Calculated properties

Formula  Symmetry  System  lab value  Method  Remark  Highest zone-center phonon frequency [cm⁻¹]
tetragonal CaTiO3  P4mm  -  -  GGA-PBEsol  without LO-TO splitting  658
tetragonal V2OSeI2  P4mm  -  -  SevenNet-0 (machine-learned potential)  without LO-TO splitting  261
cubic RuNiSi  F-43m  -  -  r²SCAN  without LO-TO splitting  292
zinc-blende HgSe  F-43m  at 2 GPa  HgSe (F-43m) at ambient pressure: highest zone-centre phonon 133 cm⁻¹ (90 K, Raman scattering)  PET-MAD-S 1.6 (machine-learned potential)  without LO-TO splitting  124
L12 AlFe3  -  -  -  GGA-PBEsol  without LO-TO splitting  370
cubic Sn3N4  I-43d  -  -  PET-OMAD-S+D3(BJ) (machine-learned potential)  without LO-TO splitting  703
tetragonal ordered Li3P0.5As0.5  P4/mmm  -  -  GGA-PBE  without LO-TO splitting  457
trigonal ordered Rb0.5Li0.5S  P3m1  -  -  PET-OMat-S (machine-learned potential)  without LO-TO splitting  458
trigonal Mg2ZnO3  P-3m1  under biaxial strain of -0.5% in the (11-20) plane  -  GGA-PBEsol  without LO-TO splitting  619
Bi2Te3  -  2D form, biaxially strained in plane by +2%  -  PW91  without LO-TO splitting  136
cubic ScSn3Ge4  Pm-3m  -  -  MACE-MPA-0 (machine-learned potential)  without LO-TO splitting  175
hexagonal CaCuGeSe3  P-6  -  -  GGA-PBE  without LO-TO splitting  252
tetragonal ordered Zr0.5Ti0.5CoBi  P-4m2  in the unit cell of ZrTiCo2Sb2  -  BLYP  without LO-TO splitting  246
orthorhombic GeSc2SeTe3  Imm2  -  -  PET-OMat-S (machine-learned potential)  without LO-TO splitting  222
zincblende ZnTe  -  -  highest zone-centre phonon 176.8 cm⁻¹ (inelastic neutron scattering at room temperature)  LDA  without LO-TO splitting  194
TiWAs2  Imm2  +0.5% biaxial strain in the (010) plane  -  optB88-vdW  without LO-TO splitting  311
hexagonal Cs5NaSe3  P-62m  -  -  PET-MAD-S 1.6 (machine-learned potential)  without LO-TO splitting  226
MoReS4  -  2D form  -  GGA-PBE  without LO-TO splitting  407
rhombohedral ordered AlTe0.5Se0.5  R3m  -  -  LDA  without LO-TO splitting  454
LiInCl4  R-3m  at 2 GPa  -  GGA-PBE  without LO-TO splitting  326
HfSSe  P2/m  +3% biaxial strain in the (100) plane  -  rev-vdW-DF2  without LO-TO splitting  297
orthorhombic Al3NPAs  Imm2  -  -  GGA-PBEsol  without LO-TO splitting  508
C15 ZrMo2  Fd-3m  +0.8% biaxial strain in the (001) plane  -  GGA-PBEsol  without LO-TO splitting  330
antifluorite Rb2Se  Fm-3m  -  -  GGA-PBEsol  without LO-TO splitting  100